DFT results

Within SevenNet-0 (machine-learned potential), Ca7LaZn2 [Amm2] is found to have a S-wave velocity of the polycrystalline material of 1.869 km/s and a Debye temperature from elastic constants of 190.5 K.
Within DFT-PBEsol, Rh2Ni2Mg3In [Fmmm] is found to have a density of electronic states g(E) within roughly 0.4 eV on either side of the Fermi level of 0.313 states/eV per atom, an isotropic shear modulus μ (Hill approximation) of 68.45 GPa, a polycrystalline Young's modulus (Hill) of 174.2 GPa, an ω_max(Γ) of the simulation cell of 344.1 cm⁻¹, a mixing energy relative to RhNiMg2 and RhNiIn2 in the P4/mmm structure of -66.26 meV atom⁻¹ and a Poisson's ratio (Hill) of 0.272.
Within PET-OMAD-S (machine-learned potential), Cd5MgS4TeSe [Pm] is found to have an isotropic shear modulus μ (Hill approximation) of 15.60 GPa, a polycrystalline Young's modulus (Hill) of 42.64 GPa, an ω_max(Γ) of the simulation cell of 334.2 cm⁻¹, a mixing energy relative to Cd5MgS4Se2 and Cd5MgS4Te2 in the Pmm2 structure of 0.658 meV atom⁻¹, a Poisson's ratio (Hill) of 0.366 and a longitudinal sound speed in the polycrystalline material of 3.912 km/s.
wurtzite-kesterite Ag2ZnSiS4 was studied in DFT-r2SCAN, where its calculated Eg equals 2.25 eV. When it is measured, the band gap is 3.28 eV (monoclinic, direct).
Ba3SrNb2O9 [P-3m1] was studied in MS-PBEl, where its calculated Eg equals 3.29 eV.
ZrSbSe [Immm] was studied in DFT-r2SCAN, where its atomic volume equals 23.6 Å³/atom.
Within DFT-PBEsol, PdGeF6 [R-3m] (remark: without LO-TO splitting) is found to have a highest optical phonon frequency at Γ of 581 cm⁻¹.
Sr2PtCo3 [R-3m] was studied in DFT-PBEsol, where its density of electronic states g(E) within roughly 0.2 eV on either side of the Fermi level equals 1.218 states/eV per atom, its spin polarization near EF equals -59.19 %, its isotropic shear modulus μ (Hill approximation) equals 34.85 GPa, its polycrystalline Young's modulus (Hill) equals 93.10 GPa, its C11 equals 146.2 GPa and its C12 equals 79.34 GPa.
Within DFT-PBEsol, rhombohedral barium titanate [R3m] (uniaxially strained by +1.5% along [11-20]) (remark: without LO-TO splitting) is found to have a highest optical phonon frequency at Γ of 521 cm⁻¹. Measurements on unstrained BaTiO3 (R3m) find a highest zone-centre phonon of 522 cm⁻¹ (single crystal, Raman scattering).
Co2ZrGe2 [I4/mmm] (under biaxial strain of -0.8% in the (110) plane) was studied in DFT-HSE06, where its density of electronic states g(E) within roughly 0.2 eV on either side of the Fermi level equals 0.324 states/eV per atom, its E_strained − E_unstrained equals 2.214 meV atom⁻¹ and its mean in-plane stress σ∥ (positive = tensile) equals -3.201 GPa.
Within DFT-HSE06, CdAl4O7 [C2/c] is found to have a formation enthalpy of -2.80 eV/atom.
MoNiGa [Imma] was studied in DFT-r2SCAN, where its density of electronic states g(E) within roughly 0.2 eV on either side of the Fermi level equals 0.533 states/eV per atom, its free-carrier plasma energy averaged over all directions equals 3.465 eV and its directionally averaged resistivity–mean free path product equals 15.37 10⁻¹⁶ Ω m².